DFT results

When cubic BAs is calculated with GFN1-xTB (tight binding), the volume is 13.1 Å³/atom. Experimentally, it has a volume of 13.63 Å³/atom (diffraction).

When BaGa₃Si in I4mm is calculated with MS0, the volume is 21.8 Å³/atom.

When CoNiCu in I4mm is calculated with HSE06 hybrid DFT, the volume is 11.6 Å³/atom.

When CaCdCu₄ in F4̄3m is calculated with WC, the volume is 15.2 Å³/atom.

We ran SevenNet-0 (machine-learned potential) on V₄FeMo₃ in Fmmm and found that its volume is 14.2 Å³/atom.

When VNO₂F₆ in Cmmm (at 1 GPa) is calculated with PET-OMat-S+D3(BJ) (machine-learned potential), the volume is 12.6 Å³/atom.

We ran HSE06 hybrid DFT on CdHgZn5S7 in R3m and found that its volume is 21.5 Å³/atom.

We ran DFT-LDA on TaPd₂ in Immm (ε_biax = +1.2% in the (001) plane) and found that its volume is 15.2 Å³/atom. When unstrained TaPd2 (Immm) is measured, the volume is 15.36 Å³/atom (diffraction).

We ran WC on MgAl₂GeN₄ in I4̄2m and found that its volume is 11.2 Å³/atom.

When W₂AuPd₃ in Pmm2 is calculated with PET-MAD-S 1.6 (machine-learned potential), the volume is 15.3 Å³/atom.

We ran DFT (PBEsol) on Zn₃Cu in I4/mmm and found that its volume is 12.9 Å³/atom.

When MgZn3S4 in P3m1 is calculated with PET-OMat-S (machine-learned potential), the volume is 20.9 Å³/atom.